Al2ReN4 (Fd-3m) was studied in DFT-r2SCAN, where its average volume per atom equals 10 Å^3/atom.
Rh$_{3}$Pb$_{3}$Sn$_{4}$ (Im$\bar{3}$m, No. 229) was studied in DFT-r2SCAN, where its decomposition energy (negative if stable) equals 50 meV atom⁻¹ and its DOS at the Fermi level equals 0.43 per eV per atom.
Y$_{2}$Cl$_{3}$ (C2/m, No. 12) was studied in Boltzmann transport with scattering in proportion to the density of states (r2SCAN's bands fitted to HSE06's, with spin-orbit coupling), where its Seebeck coefficient at 600 K and an electron concentration of 10²⁰ cm⁻³ with a scattering rate proportional to the density of states equals -264 μV K⁻¹ and its thermoelectric power for 10²⁰ holes/cm³ at 600 K in the DOS scattering model equals 413 μV K⁻¹.
HfZr$_{2}$Ti (P$\bar{6}$m2, No. 187) was studied in DFT-PBE, where its average volume per atom equals 22 Å^3/atom.
Sc$_{2}$Se$_{3}$ (R$\bar{3}$, No. 148) was studied in DFT-r2SCAN, where its ion-clamped dielectric constant equals 8.31, its minimum optical vibrational frequency equals 98 cm^-1, its max. Gamma-point phonon frequency (incl. LO/TO splitting) equals 313 cm^-1, its highest principal index of refraction equals 2.92 and its maximum principal-axis Born charge Z* for Sc equals 7.14 e.
La$_{2}$SnSbTe$_{2}$ (P$\bar{4}$m2, No. 115) was studied in DFT-PBEsol, where its smallest principal value of the phonon-limited resistivity tensor at room temperature equals 44.74 μΩ·cm, its electrical resistivity anisotropy ratio (max/min) equals 1.60, its resistivity due to phonon scattering at 77 K, calculated with Ziman's formula equals 11.02 μΩ·cm, its relative temperature coefficient of the electron-phonon resistivity, d(ln ρ)/dT, at room temperature equals 0.34 % per K, its electron momentum relaxation time at room temperature (Drude model) equals 6.3 fs and its plasma frequency (PBEsol) equals 3.91 eV.
Within r2SCAN+rVV10, Lu2AgCuTe4 (P-4) is found to have a lowest optical phonon frequency at Γ of 39 cm^-1 and a highest phonon frequency of 175 cm^-1.
Within DFT-r2SCAN, TiNiGe half-Heusler is found to have a formation energy per atom of -0.7 eV/atom.
Within anisotropic Eliashberg theory in PBEsol, Ti$_{2}$Ru (I4/mmm, No. 139) is found to have a T$_{c}$ (aniso. Eliashberg) of 0.5 K.
CaPb3Br8 (Pm-3m) was studied in DFT-r2SCAN, where its ion-clamped dielectric constant equals 4.71.
Within HSE06, on the structure from r2SCAN, of the electrons alone, at long wavelengths, PbC$_{4}$O$_{4}$ (P4/mmm, No. 123) is found to have a birefringence Δn calculated with HSE06 of 0.507 and an index of refraction calculated with HSE06 of 2.002.
Within r2SCAN+D4, SbBr$_{3}$ (Pnma, No. 62) is found to have a calculated band gap of 3.3 eV.
Within DFT-r2SCAN, NaMn$_{2}$SbSe (P4mm, No. 99) (remark: or more) is found to have a highest hole effective mass in any crystal direction of 50 m_e.
Within DFT-r2SCAN, Ca$_{4}$In$_{2}$N (Cmmm, No. 65) is found to have a formation energy per atom of -0.8 eV/atom.
Within DFT-r2SCAN, Ti4CN3 (Pm-3m) is found to have an average volume per atom of 10 Å^3/atom.
Sc$_{2}$SeI$_{2}$ (P$\bar{3}$m1, No. 164) (wavelength: 633, thickness: 10) was studied in r2SCAN, from the optical spectrum, where its Drude plasma frequency equals 2.10 eV.
PbThV$_{2}$O$_{8}$ (I$\bar{4}$, No. 82) was studied in DFT-r2SCAN, where its net magnetic moment μ equals 0.0 μ_B/atom.
La4O5Cl2 (R-3m) was studied in r2SCAN+D4 (remark: without LO-TO splitting), where its maximum zone-center phonon frequency (no LO-TO splitting) equals 524 cm^-1.
Ba$_{3}$SrTa$_{2}$O$_{9}$ (P6$_{3}$/m, No. 176) was studied in PBE0, where its calculated E$_{g}$^dir equals 6.61 eV and its calculated density equals 6.73 g cm⁻³.
Ba$_{9}$V$_{2}$O$_{8}$(PO$_{4}$)$_{4}$ (P$\bar{3}$m1, No. 164) was studied in DFT-r2SCAN, where its calculated density equals 5.20 g cm⁻³, its decomposition energy (negative if stable) equals 4 meV atom⁻¹ and its cohesion energy equals 5.95 eV/atom.
trigonal Li$_{2}$ZrF$_{6}$ was studied in r2SCAN+rVV10, where its average volume per atom equals 11 Å^3/atom. When Li2ZrF6 (P-31m) is measured, the volume is 11.09 Å³/atom (diffraction).
Within vdW-DF-cx, delafossite CuAlO2 (R-3m) is found to have a formation energy per atom of -2.2 eV/atom.
Within an optimally tuned hybrid (PBE-based, with a spin-orbit correction), K$_{2}$HfAs$_{2}$O$_{6}$ (R$\bar{3}$m, No. 166) is found to have a calculated energy difference ΔE$_{g}$ between the smallest direct and fundamental band gaps using the optimally tuned (OT) hybrid of 0.41 eV.
SrBeSi (P6$_{3}$/mmc, No. 194) was studied in r2SCAN+rVV10, where its net magnetic moment μ equals 0.0 μ_B/atom.